Simulation summary

According to AM05, chromium(III) nitride (CrN) (I4/mmm) has a V/N of 8 Å³ per atom. Experiment gives CrN (Fm-3m) a volume of 8.92 Å³/atom (diffraction).

According to HISS, Rh2Cu3 (I4/mmm) (remark: doubtful) has a magnetic moment per atom of 0.5 Bohr magnetons per atom.

According to hybrid DFT (HSE06), MgCs$_{2}$H$_{4}$ (I4/mmm) (biaxially strained by +1.2% in the (100) plane) has a computed E$_{gap}$ of 3.9 eV.

According to PET-OMAD-S (machine-learned potential), hexagonal Na3P (P63/mmc) has a lowest zone-centre optic mode frequency (negative when imaginary) of 85.57 cm⁻¹.